First-principles data

Formula; Symmetry; Case; measured; Theory; Result
Bi2 Co3 Li1 Sn1 Zr3; P3m1; temperature: 300; -; r²SCAN+rVV10; lattice thermal conductivity κL in the c direction at 300 K from the phonon BTE with the r2SCAN functional 8.32 W m-1 K-1
chalcopyrite MgSnSb2; -; temperature: 300; -; r²SCAN; lattice thermal conductivity κL in the c direction at 300 K from the phonon BTE with the r2SCAN functional 10.01 W m-1 K-1
Be1 Ga2 O4; Pnma; temperature: 300; -; r²SCAN; "lattice thermal conductivity κL in the c direction at 300 K from the phonon BTE with the r2SCAN functional 26.87 W m-1 K-1; increase in κL from natural abundance to isotopically pure at 300 K in r2SCAN 2.4 %"
Be1 S4 Zn3; P-43m; temperature: 300; -; r²SCAN; "lattice thermal conductivity κL in the c direction at 300 K from the phonon BTE with the r2SCAN functional 18.03 W m-1 K-1; increase in κL from natural abundance to isotopically pure at 300 K in r2SCAN 7.6 %"
Er1 I1 O1; P4/nmm; temperature: 300; -; r²SCAN+rVV10; lattice thermal conductivity κL in the c direction at 300 K from the phonon BTE with the r2SCAN functional 0.67 W m-1 K-1
sphalerite (zinc sulfide); -; temperature: 300; thermal conductivity = 26.4 W/(m K) (zincblende, 273 K, natural mineral); r²SCAN+rVV10; lattice thermal conductivity κL in the c direction at 300 K from the phonon BTE with the r2SCAN functional 38.32 W m-1 K-1
Ga5 H1 K1 N5; P3m1; temperature: 300; -; r²SCAN; lattice thermal conductivity κL in the c direction at 300 K from the phonon BTE with the r2SCAN functional 8.63 W m-1 K-1
B4 Ba1 Hf2 O12 Pb1; R-3; temperature: 300; -; r²SCAN; lattice thermal conductivity κL in the c direction at 300 K from the phonon BTE with the r2SCAN functional 1.27 W m-1 K-1
Cs3AlBi2; P21/c; temperature: 300; -; r²SCAN+rVV10; lattice thermal conductivity κL in the c direction at 300 K from the phonon BTE with the r2SCAN functional 0.21 W m-1 K-1
wurtzite beryllium sulfide; -; temperature: 300; -; r²SCAN; lattice thermal conductivity κL in the c direction at 300 K from the phonon BTE with the r2SCAN functional 115.94 W m-1 K-1
Y2ThSi12O4; R-3m; temperature: 300; -; r²SCAN; lattice thermal conductivity κL in the c direction at 300 K from the phonon BTE with the r2SCAN functional 7.45 W m-1 K-1
O6 Pb2 Sn1; C2/m; temperature: 300; -; r²SCAN; lattice thermal conductivity κL in the c direction at 300 K from the phonon BTE with the r2SCAN functional 8.04 W m-1 K-1
ordered Cd0.5Zn0.5I2; I41cd; temperature: 300; -; r²SCAN+rVV10; lattice thermal conductivity κL in the c direction at 300 K from the phonon BTE with the r2SCAN functional 0.32 W m-1 K-1
ZnWMoN4; R3m; temperature: 300; -; r²SCAN; "lattice thermal conductivity κL in the c direction at 300 K from the phonon BTE with the r2SCAN functional 5.16 W m-1 K-1; increase in κL from natural abundance to isotopically pure at 300 K in r2SCAN 10.7 %"
Ca1 Co2 Ni1 O6; R-3; temperature: 300; -; r²SCAN+rVV10; lattice thermal conductivity κL in the c direction at 300 K from the phonon BTE with the r2SCAN functional 9.17 W m-1 K-1
B1 K1 Mg1 O3; P213; temperature: 300; -; r²SCAN+rVV10; lattice thermal conductivity κL in the c direction at 300 K from the phonon BTE with the r2SCAN functional 2.65 W m-1 K-1
Ga1 Ge1 P1; P3m1; temperature: 300; -; r²SCAN; "lattice thermal conductivity κL in the c direction at 300 K from the phonon BTE with the r2SCAN functional 28.66 W m-1 K-1; increase in κL from natural abundance to isotopically pure at 300 K in r2SCAN 9.5 %"
Be4 Se1 Te4 Zn1; R3m; temperature: 300; -; r²SCAN; lattice thermal conductivity κL in the c direction at 300 K from the phonon BTE with the r2SCAN functional 16.97 W m-1 K-1
As1 Sb9 Si1 Zn11; P1; temperature: 300; -; r²SCAN; lattice thermal conductivity κL in the c direction at 300 K from the phonon BTE with the r2SCAN functional 1.47 W m-1 K-1
Be1 Mg1 O2; I-42d; temperature: 300; -; r²SCAN; "lattice thermal conductivity κL in the c direction at 300 K from the phonon BTE with the r2SCAN functional 30.05 W m-1 K-1; r2SCAN lattice thermal conductivity to linear CTE ratio κL/α at 300 K 6.82 MW/m"
rutile GeO2; P42/mnm; temperature: 300, grain: 5; GeO2 (P42/mnm): thermal conductivity = 52.9 W/(m K) (film, 1100 nm, along c, 300 K, time-domain thermoreflectance); r²SCAN; lattice thermal conductivity κL in the c direction at 300 K from the phonon BTE with the r2SCAN functional 62.23 W m-1 K-1
LiMgAlF6; P-31c; temperature: 300; -; r²SCAN; lattice thermal conductivity κL in the c direction at 300 K from the phonon BTE with the r2SCAN functional 7.57 W m-1 K-1
O4 Sb1 Sc1; Cmmm; temperature: 300; -; r²SCAN; lattice thermal conductivity κL in the c direction at 300 K from the phonon BTE with the r2SCAN functional 52.64 W m-1 K-1
GaAlP2; P-4m2; temperature: 300, grain: 20; -; r²SCAN; lattice thermal conductivity κL in the c direction at 300 K from the phonon BTE with the r2SCAN functional 42.55 W m-1 K-1
As1 Ir1 S1; Pca21; temperature: 300; -; r²SCAN+rVV10; lattice thermal conductivity κL in the c direction at 300 K from the phonon BTE with the r2SCAN functional 40.67 W m-1 K-1
zircon-type yttrium orthovanadate; -; temperature: 300; thermal conductivity = 9.5 W/(m K) (single crystal, along c, undoped, approximate literature average); r²SCAN; lattice thermal conductivity κL in the c direction at 300 K from the phonon BTE with the r2SCAN functional 11.47 W m-1 K-1
2H-copper aluminum oxide; P63/mmc; temperature: 300; CuAlO2 (delafossite, R-3m): thermal conductivity = 3.5 W/(m K) (298 K); r²SCAN; lattice thermal conductivity κL in the c direction at 300 K from the phonon BTE with the r2SCAN functional 79.32 W m-1 K-1
ordered Mg0.75Hg0.25Po; I-42m; temperature: 300; -; r²SCAN+rVV10; lattice thermal conductivity κL in the c direction at 300 K from the phonon BTE with the r2SCAN functional 0.65 W m-1 K-1
Ge9O3N10; P21/m; temperature: 300; -; r²SCAN; lattice thermal conductivity κL in the c direction at 300 K from the phonon BTE with the r2SCAN functional 8.41 W m-1 K-1
Pt2SnS6; P-31m; temperature: 300; -; r²SCAN+rVV10; lattice thermal conductivity κL in the c direction at 300 K from the phonon BTE with the r2SCAN functional 1.76 W m-1 K-1
MgNiSc6O12; R-3; temperature: 300; -; r²SCAN; lattice thermal conductivity κL in the c direction at 300 K from the phonon BTE with the r2SCAN functional 18.16 W m-1 K-1
Ca1 O6 Pd3; Cmmm; temperature: 300; -; r²SCAN; lattice thermal conductivity κL in the c direction at 300 K from the phonon BTE with the r2SCAN functional 44.35 W m-1 K-1